With SevenNet-0 (machine-learned potential), we obtain for Ba3SrSn2O6 [P-3m1] a V/N of 20.6 Å^3/atom. Calculations on AsBi<sub>6</sub>PSc<sub>8</sub> [Immm] (biaxially strained by +1% in the (100) plane) with r2SCAN meta-GGA yield a V/N of 25.5 Å^3/atom. Calculations on Cd<sub>5</sub>LaY<sub>4</sub> [P4/mmm] with r2SCAN meta-GGA yield a ρ of 6.528 g/cm^3, an average nearest-neighbour interatomic distance of 3.243 Å, an a-axis lattice constant of 3.758 Å, a cell parameter along the c axis of 19.03 Å and a mean first-shell distance ⟨R⟩ for the Cd site of 3.363 Å. With DFT (PBEsol), we obtain for La4GeAsSe2 [P2/m] an electronic density of states near the Fermi level (within about 0.2 eV) of 0.300 states/eV per atom. Calculations on S<sub>3</sub>Se<sub>5</sub>SnW<sub>3</sub> [P3m1] with r2SCAN+D3(BJ) yield a V/N of 20.6 Å^3/atom. With r2SCAN+rVV10, we obtain for URuB4 [Cmmm] (+1% uniaxial strain along [001]) an electronic density of states near the Fermi level (within about 0.4 eV) of 0.829 states/eV per atom, a strain energy per atom of 1.213 meV/atom and a uniaxial normal stress (compression negative) of 3.586 GPa. With RS-DDH, we obtain for C<sub>10</sub>H<sub>24</sub>As<sub>2</sub>O<sub>4</sub> [C2/m] a calculated bandgap energy of 6.30 eV. With r2SCAN meta-GGA, we obtain for AgPt<sub>2</sub>Ru<sub>3</sub> [Cm] (biaxially strained by +1% in the (001) plane) a maximum first-shell bond length around platinum of 2.871 Å and an ε<sub>⊥</sub> (normal to the (001) plane) of -0.720 %. With BEEF-vdW, we obtain for Al<sub>2</sub>Ca<sub>2</sub>MgTl<sub>4</sub> [P-1] (ordering with P-1 symmetry, 33% of pairs unlike) a calculated bandgap energy of 0.00 eV. Calculations on AsInS<sub>2</sub> [R-3m] with DFT (PBEsol) yield a heat of formation of -0.17 eV atom⁻¹. With PET-OMAD-S (machine-learned potential), we obtain for Hg<sub>4</sub>STe<sub>6</sub>Zn<sub>3</sub> [R3m] a C<sub>44</sub> of 13.78 GPa, a Poisson's ratio from the Hill-averaged bulk and shear moduli of 0.358, a polycrystalline longitudinal elastic wave velocity v<sub>l</sub> of 3.007 km/s, a polycrystalline transverse sound velocity of 1.415 km/s and a Debye temperature from elastic constants of 151.9 K. Calculations on Zr2SnS2Se4 [P3m1] (on the lattice of Zr2TiS2Se4) with rev-vdW-DF2 yield a calculated bandgap energy of 0.00 eV. Calculations on C7H5Br2NO2 [P-1] (-1% uniaxial strain along [010]) with DFT-LDA yield a calculated bandgap energy of 2.66 eV. With DFT (PBEsol), we obtain for CdS<sub>2</sub>Se<sub>3</sub>Zn<sub>4</sub> [R3m] (biaxially strained by -2.4% in the (0001) plane) a calculated bandgap energy of 1.14 eV. With r2SCAN meta-GGA, we obtain for Zr3GeO8 [I-42m] (+3.6% shear strain between [001] and [110]) a strain energy per atom of 1.384 meV/atom and a τ<sub>shear</sub> of 1.148 GPa. With r2SCAN meta-GGA, we obtain for AlO<sub>3</sub>Y [R-3c] a modulus of rigidity (Hill average) of 125.8 GPa, an isotropic Young's modulus in the Voigt–Reuss–Hill (VRH) scheme of 315.3 GPa, a Poisson's ratio from the Hill-averaged bulk and shear moduli of 0.253, a polycrystalline longitudinal elastic wave velocity v<sub>l</sub> of 8.399 km/s, a polycrystalline transverse sound velocity of 4.829 km/s and a Debye temperature from elastic constants of 738.9 K. In the lab, AlO3Y (Pnma) shows a longitudinal speed of sound of 8.127 km/s (isotropic value from measured K). In the lab, AlO3Y (perovskite structure, Pnma) shows a transverse speed of sound of 4.57 km/s (polycrystal). Calculations on MnCoNi2Al4 [P4/mmm] with HSE06 hybrid DFT yield a calculated bandgap energy of 0.00 eV. With rev-vdW-DF2, we obtain for ScZr4In [Cmmm] an electronic density of states near the Fermi level (within about 0.2 eV) of 1.199 states/eV per atom. With r2SCAN+rVV10, we obtain for C2As2F12N2Te4 [P21/c] (remark: doubtful) a hole effective mass m<sub>h</sub>* harmonically averaged over directions of 4.146 m_e. With revTPSS, we obtain for SeO2 [C2/c] (remark: doubtful: it includes the strain energy of another functional's geometry) a heat of formation of -0.60 eV atom⁻¹. In experiments on SeO2 (P42/mbc), the formation enthalpy is -225.35 kJ/mol (298 K). With r2SCAN meta-GGA, we obtain for Cs<sub>2</sub>SrTe<sub>2</sub> [Ibam] a V/N of 54.6 Å^3/atom. With DFT (PBEsol), we obtain for K2NiPbO4 [P2/m] a V/N of 13.8 Å^3/atom. With DFT (PBEsol), we obtain for WRh3 [I4/mmm] (remark: without LO-TO splitting) a top zone-centre optical mode of 233 cm^-1. Calculations on IrLaO<sub>6</sub>Sb [P312] (biaxially strained by -1.5% in the (0001) plane) with r2SCAN meta-GGA yield an a-axis lattice constant of 5.224 Å, a cell parameter along the c axis of 5.265 Å, a ρ of 7.324 g/cm^3, an average nearest-neighbour interatomic distance of 2.046 Å, a minimum first-shell distance around Sb of 1.996 Å and a maximum first-shell bond length around antimony of 1.996 Å.